{"formula": "MoTe2", "sg": "Cmce", "xc": "HSE06", "calculated least direct gap [eV]": 1.45, "calculated band gap with spin-orbit coupling [eV]": 1.22, "calculated least direct gap with spin-orbit coupling [eV]": 1.24, "experimental value": "MoTe2 (2H, P63/mmc): band gap 0.88 eV (300 K, infrared measurement at ambient conditions); MoTe2 (P63/mmc): smallest direct gap 1.03 eV (room-temperature photoluminescence)"}
{"formula": "Na₈As₂Te", "sg": "Immm", "xc": "HSE06", "calculated least direct gap [eV]": 1.02, "calculated band gap with spin-orbit coupling [eV]": 0.96, "calculated least direct gap with spin-orbit coupling [eV]": 0.98}
{"formula": "BaMgVF₇", "sg": "P2₁/c", "xc": "r²SCAN+U", "calculated least direct gap [eV]": 1.83}
{"formula": "K₆Br₅F", "sg": "C2/m", "xc": "HSE06", "calculated least direct gap [eV]": 5.59, "calculated band gap with spin-orbit coupling [eV]": 5.43, "calculated least direct gap with spin-orbit coupling [eV]": 5.43}
{"formula": "Tl₂BaPuBr₈", "sg": "P2/m", "xc": "HSE06", "calculated least direct gap [eV]": 1.15}
{"formula": "Zn₂In₂S₅", "sg": "R3m", "xc": "HSE06", "calculated least direct gap [eV]": 0.86, "calculated band gap with spin-orbit coupling [eV]": 0.84, "experimental value": "band gap 2.5 eV (IIIa, 300 K, direct, E perpendicular to c, reflection)"}
{"formula": "KTaF6", "sg": "P42/mcm", "xc": "HSE06", "calculated least direct gap [eV]": 8.65, "calculated band gap with spin-orbit coupling [eV]": 8.51, "calculated least direct gap with spin-orbit coupling [eV]": 8.53}
{"formula": "BaSr₂TiO₅", "sg": "Immm", "xc": "HSE06", "calculated least direct gap [eV]": 4.31, "calculated band gap with spin-orbit coupling [eV]": 4.31}
{"formula": "Magnus' green salt (Pt(NH₃)₂Cl₂)", "xc": "r²SCAN+rVV10", "calculated least direct gap [eV]": 0.56, "calculated band gap with spin-orbit coupling [eV]": 0.52}
{"formula": "Li3BiO4", "sg": "P42/mnm", "xc": "HSE06", "calculated least direct gap [eV]": 2.99, "calculated band gap with spin-orbit coupling [eV]": 2.72, "calculated least direct gap with spin-orbit coupling [eV]": 3.02}
{"formula": "CrVO4-type InPO4", "sg": "Cmcm", "xc": "HSE06", "calculated least direct gap [eV]": 4.95, "calculated band gap with spin-orbit coupling [eV]": 4.70, "experimental value": "band gap 4.5 eV (orthorhombic)"}
{"formula": "Mg₂ZnAsN", "sg": "P4/mmm", "xc": "HSE06", "calculated least direct gap [eV]": 0.79, "calculated band gap with spin-orbit coupling [eV]": 0.68}
{"formula": "Rb₂Tm₂ZrS₆", "sg": "C2/m", "xc": "r²SCAN+rVV10", "remark": "4f levels left out", "calculated least direct gap [eV]": 2.55}
{"formula": "C₂H₁₄F₄N₂O₂V", "sg": "P-1", "xc": "r²SCAN+U+rVV10", "calculated least direct gap [eV]": 2.62}
{"formula": "C₁₀H₁₀ClCrNO₃", "sg": "P-1", "xc": "HSE06", "calculated least direct gap [eV]": 3.30, "calculated band gap with spin-orbit coupling [eV]": 3.26}
{"formula": "MnFe₂(PO₄)₂·2H₂O", "sg": "P-1", "xc": "HSE06", "calculated least direct gap [eV]": 4.10}
{"formula": "KNaPa₂S₅", "sg": "I4/mcm", "xc": "HSE06", "calculated least direct gap [eV]": 0.83}
{"formula": "YAlSe₃", "sg": "Cm", "xc": "HSE06", "calculated least direct gap [eV]": 2.07, "calculated band gap with spin-orbit coupling [eV]": 1.97}
{"formula": "TmTiO3Cl", "sg": "C2/m", "xc": "HSE06", "remark": "4f levels left out", "calculated least direct gap [eV]": 4.89}
{"formula": "Sr₆CrN₅", "sg": "P6₃/mcm", "xc": "HSE06", "calculated least direct gap [eV]": 1.43}
{"formula": "TbErAc2O6", "sg": "P21/c", "xc": "HSE06", "remark": "4f levels left out", "calculated least direct gap [eV]": 5.88, "calculated band gap with spin-orbit coupling [eV]": 5.73, "calculated least direct gap with spin-orbit coupling [eV]": 5.82}
{"formula": "PbFeF₅", "sg": "C2/c", "xc": "HSE06", "calculated least direct gap [eV]": 3.92, "calculated band gap with spin-orbit coupling [eV]": 3.89}
{"formula": "SrCd(SeO₃)₂", "sg": "P2₁/c", "xc": "HSE06", "calculated least direct gap [eV]": 5.80, "calculated band gap with spin-orbit coupling [eV]": 5.74}
{"formula": "Fr₄NpO₅", "sg": "I4", "xc": "HSE06", "calculated least direct gap [eV]": 3.59}
{"formula": "Rb₃LaAs₂O₆", "sg": "P-3m1", "xc": "HSE06", "calculated least direct gap [eV]": 5.00, "calculated band gap with spin-orbit coupling [eV]": 4.81}
{"formula": "Ag2GaAsSe4", "sg": "I-4", "xc": "HSE06", "calculated least direct gap [eV]": 1.71, "calculated band gap with spin-orbit coupling [eV]": 1.39}
{"formula": "γ-GdH₃", "xc": "HSE06", "calculated least direct gap [eV]": 0.49, "experimental value": "GdH3 (P-3c1): optical gap 2.55 eV (at an unstated temperature, by optical transmission, on a film)"}
{"formula": "HoPSe₂S₂", "sg": "P-1", "xc": "HSE06", "remark": "4f levels left out", "calculated least direct gap [eV]": 2.71}
{"formula": "AgNpBr₆", "sg": "C2/m", "xc": "HSE06", "calculated least direct gap [eV]": 1.14}
{"formula": "Ta3Br7", "sg": "Cmce", "xc": "r²SCAN+rVV10", "calculated least direct gap [eV]": 1.35, "calculated band gap with spin-orbit coupling [eV]": 1.27}
{"formula": "CsNiCr₂O₈", "sg": "P-1", "xc": "HSE06", "calculated least direct gap [eV]": 1.96}
{"formula": "ZnSO4", "sg": "Pnma", "xc": "HSE06", "calculated least direct gap [eV]": 6.32, "calculated band gap with spin-orbit coupling [eV]": 6.24}